First-principles data

Task: estimate the SevenNet-l3i5 (machine-learned potential) result for SnAgNi2 (Ama2, orthorhombic).
Answer: energy of formation -0.01 eV/atom

Task: estimate the rVV10 result for C10H8I2N2Pt (C2/c) (at 6 GPa).
Answer: volume 10.5 Å³/atom
When C10H8I2N2Pt (C2/c) at ambient pressure is measured, the volume is 13.24 Å³/atom (295 K, diffraction).

Task: estimate the r²SCAN result for Al2CoIr (P4/mmm, tetragonal) ((001)-plane biaxial strain: +2%).
Answer: volume 12.8 Å³/atom

Q: What does HSE06 give for RhC6N6H3 (P-31m, trigonal)?
A: The density is 1.969 g/cm³, the mean distance to the nearest neighbour is 1.223 Å, the lattice constant a is 6.714 Å, the lattice constant c is 5.662 Å and the mean distance from the Rh site to its 6 nearest neighbours is 2.002 Å.
In experiments on RhC6N6H3 (P-31m), a = 6.56, c = 5.89 Å (trigonal).

Task: estimate the mBEEF result for NiCo3 (P-6m2, hexagonal).
Answer: net moment 1.48 μB/atom

Task: estimate the PBEsol result for Hf3VO8 (P-4m2).
Answer: energy of formation -3.13 eV/atom

Task: estimate the r²SCAN result for Sn6AgBa (P4/mmm, tetragonal).
Answer: density 6.524 g/cm³, mean distance to the nearest neighbour 3.096 Å, lattice constant a 4.841 Å, lattice constant c 10.40 Å and mean distance from the Sn site to its 5 nearest neighbours 3.099 Å

Task: estimate the r²SCAN result for ordered Ge1.25Si1.75C (Pm, monoclinic) (at a pressure of 20 GPa).
Answer: density of states within about 0.4 eV of the Fermi level 0.102 states/eV per atom